First-principles data

Formula & Space group & Case & Method & Cell volume per atom [Å³ per atom] & measured \\
\hline
monoclinic C₅H₁₁NO₂ & P2₁/c & at 2 GPa & HSE06+D3(BJ) & 7 & C5H11NO2 (P21/c) at ambient pressure: volume = 8.79 Å³/atom (100 K, diffraction) \\